DFT results

r²SCAN run on AgCu2PSe4 (I-42m), (001) surface finished: surface energy per unit area = 0.30 J/m^2
r²SCAN run on Ti2Si (I4/mcm) finished: r.m.s. velocity on the Fermi surface = 3.60 10⁵ m/s, ωp,a = 2.56 eV, b-axis plasma frequency = 2.56 eV, ħω_p,c = 3.88 eV
r²SCAN run on SrCuGe3 (I4mm) finished: cell volume per atom = 19.9 A^3/atom
r2SCAN+rVV10 run on Sr2ZnAsN (P21/m) finished: formation energy from the elements = -1.02 eV atom⁻¹
r2SCAN+rVV10 run on BiSb2Se3 (P-3m1) finished: cell volume per atom = 28.8 A^3/atom
HSE run on Sr3Ge2P4 (P21/c) finished: min[E_CB2(k) − E_CB1(k)] for k near the CBM (HSE06, up to 5 eV) = 0.00 eV
r2SCAN+rVV10 run on MgAl2SiN4 (Pmn21), (110) surface finished: surface energy per unit area = 2.33 J/m^2
r2SCAN+rVV10 run on Lu3ZrO (Pm-3m) finished: shear modulus μ = 40 GPa, elastic modulus (E) = 104 GPa
Boltzmann equation in PET-MAD, on a structure that the potential relaxed and DFT didn't run on tin monosulfide (SnS) (Pnma), temperature: 300 finished: wave-like tunneling fraction of κL at 300 K from the Boltzmann transport equation with a machine learning potential = 5.10 %, four-phonon scattering rate normalized to the total rate for heat-carrying phonons at 300 K (BTE with MLP force constants) = 8.8 %, phonon mean free path at which the normalized cumulative κL reaches 0.5 (BTE with an MLFF, T = 300 K) = 8.9 nm, lattice thermal conductivity along the a axis at 300 K from the Boltzmann transport equation with a machine learning interatomic potential = 0.96 W m-1 K-1, BTE-calculated LTC along the b axis at 300 K using a machine-learning force field (MLFF) = 4.04 W m-1 K-1, c-axis lattice thermal conductivity at 300 K from the Boltzmann transport equation with a machine-learned potential = 1.81 W m-1 K-1 [experiment: thermal conductivity 1.918 W/(m K) (polycrystal, 99% dense, 323 K, total conductivity from thermal diffusivity), thermal conductivity 1.23 W/(m K) (polycrystal, 295 K, less the electrons' part, laser flash)]
r²SCAN run on Fe8Co2Si (C2/m) finished: calculated bandgap = 0.00 eV
r²SCAN run on Co5Ge (Cmmm) finished: ρ_calc = 8.97 g/cc, energy relative to the most stable decomposition products = 69 meV/atom, cohesive energy (E_coh) = 4.55 eV atom⁻¹, density of states at the Fermi level = 0.60 per eV per atom
HSE run on PrNbO4 (C2/c) (remark: 4f levels left out) finished: calculated lowest direct bandgap = 5.43 eV, calculated band gap including spin-orbit coupling = 5.39 eV
r²SCAN run on MgZr5Ru6 (Immm) finished: ρ_calc = 8.90 g/cc, energy relative to the most stable decomposition products = -24 meV/atom, cohesive energy (E_coh) = 6.31 eV atom⁻¹, density of states at the Fermi level = 0.33 per eV per atom
r2SCAN, with HSE06's ε∞ run on CdNpO4 (Cmmm) finished: total (electronic + ionic) dielectric constant = 13.5
r²SCAN run on La4CoNi (Pmc21) finished: ρ_calc = 6.94 g/cc, energy relative to the most stable decomposition products = 18 meV/atom, cohesive energy (E_coh) = 4.30 eV atom⁻¹, density of states at the Fermi level = 0.78 per eV per atom
r2SCAN+rVV10, from the optical spectrum run on Sc4SbS2 (C2/m) finished: conduction-electron plasma energy = 2.43 eV
r2SCAN+DMFT at 600 K with no U on the anions run on Ti2VO4 (C2/c), double counting: following, bands: r2scan, kelvin: 600, wavelength: 633 (remark: as a metal, which may be false) finished: energy gap of the paramagnetic state in the DFT+DMFT calculation of optical properties = 0.0 eV, reflectance at a wavelength of 633 nm from dynamical mean-field theory = 18 %, absorption coefficient at a wavelength of 633 nm from dynamical mean-field theory = 19.6 per μm, DMFT optical spectral weight below 0.5 eV relative to band theory = 33 %, fraction of incident solar energy absorbed by the flat metal surface in DMFT = 74 %, T_vis of a 10 nm metal film from DMFT = 74 %
full matrix elements in PBEsol, on HSE06's bands run on MgZnS2 (Pna21), carriers: electrons finished: full-matrix-element electron mobility = 270 cm2/V·s
HSE06+D3 run on chalcopyrite InGaP2 finished: calculated lowest direct bandgap = 2.22 eV, calculated band gap including spin-orbit coupling = 2.19 eV, ρ_calc = 4.64 g/cc, energy relative to the most stable decomposition products = 10 meV/atom [experiment: InGaP2 (phase not stated): band gap 1.83 eV (p-type layer in tandem cell); InGaP2 (alloy, F-43m): band gap 1.9 eV (295 K)]
GGA-PBEsol run on Ca7Sb3N2 (I4/mmm) finished: B0 = 55 GPa
r²SCAN run on Mn2CrI4Br2 (C2/m) finished: cell volume per atom = 33.6 A^3/atom
r²SCAN run on aragonite calcium carbonate (Pnma) finished: κph,a (300 K, r2SCAN BTE) = 2.54 W m-1 K-1, BTE-calculated b-direction phonon thermal conductivity κph at 300 K in r2SCAN = 2.49 W m-1 K-1, κL,c(300 K) from DFT (r2SCAN) + phonon BTE = 2.31 W m-1 K-1, r2SCAN BTE mean free path Λ50 at 50% thermal conductivity accumulation at 300 K = 6.5 nm, isotope-pure κph at T = 300 K, averaged over directions (BTE, r2SCAN) = 2.52 W m-1 K-1, r2SCAN BTE 4ph share of heat-carrying phonon scattering at T = 300 K = 24.9 % [experiment: thermal conductivity 2.24 W/(m K) (aragonite, 293 K), thermal conductivity 2.23 W/(m K) (aragonite)]
GGA-PBEsol run on ilmenite-type CuVO3 (R-3), temperature: 300 finished: largest principal value of the PBEsol BTE lattice thermal conductivity tensor at 300 K = 4.46 W m-1 K-1, average κL at 300 K without isotope scattering (PBEsol, phonon BTE) = 3.79 W m-1 K-1, relative contribution of four-phonon processes to the scattering of heat-carrying modes at 300 K, from the Boltzmann transport equation with the PBEsol functional = 19.4 %, phonon mean free path at 50% cumulative lattice thermal conductivity at 300 K (BTE, PBEsol) = 16.0 nm, κL along a at 300 K (PBEsol, phonon BTE) = 4.46 W m-1 K-1, κL along b at 300 K (BTE, PBEsol) = 4.46 W m-1 K-1
r²SCAN run on W3Mn2 (P4/mmm) finished: cell volume per atom = 14.4 A^3/atom
r2SCAN+U run on ZnAlCrO4 (Imma) finished: B0 = 205 GPa
r²SCAN run on Ta3Se (P4/nmm), wavelength: 633, thickness: 10 finished: lowest principal plasma energy = 1.80 eV, ratio of the second-largest to the largest principal plasma energy = 1, 633 nm reflectivity = 53 %, −ε1/ε2 at 633 nm = 0.13, CIELAB L* = 74, a* (CIE 1976 L*a*b*) = 2
r2SCAN+rVV10 run on orpiment (arsenic trisulfide) finished: effective hole mass mh* along the direction of largest mass = 5.98 m_0, splitting between the top two valence bands at the VBM = 0.28 eV, smallest separation ΔE_min to the next band for near-edge hole states = 0.10 eV, energy separation between the VBM and the opposite-spin valence band edge = 0.00 eV
r²SCAN run on LuSi2 (Cmcm), (061) surface finished: electron work function = 4.10 eV
r2SCAN+rVV10 run on LaAg2Sb2 (Cmcm), (131) surface finished: electron work function = 3.91 eV
r²SCAN run on Ni2PtGa (P4/mmm), (111) surface finished: surface energy per unit area = 1.65 J/m^2
r2SCAN+U run on Cr2O(PO4) (C2/c) (remark: without scattering by spins) finished: r2SCAN+U phonon thermal conductivity in the a direction at 300 K from Boltzmann transport theory = 9.31 W m-1 K-1, κ_lat,b (300 K, BTE, r²SCAN+U) = 5.03 W m-1 K-1, phonon thermal conductivity in the c direction at 300 K from the BTE with r2SCAN+U force constants = 6.27 W m-1 K-1, lattice thermal conductivity along the most conductive direction at 300 K (BTE, r2SCAN+U) = 9.35 W m-1 K-1, average κL at 300 K without isotope scattering (r2SCAN+U, phonon BTE) = 6.69 W m-1 K-1
rev-vdW-DF2 run on Bi8Te3 (R-3m) finished: cell volume per atom = 35.3 A^3/atom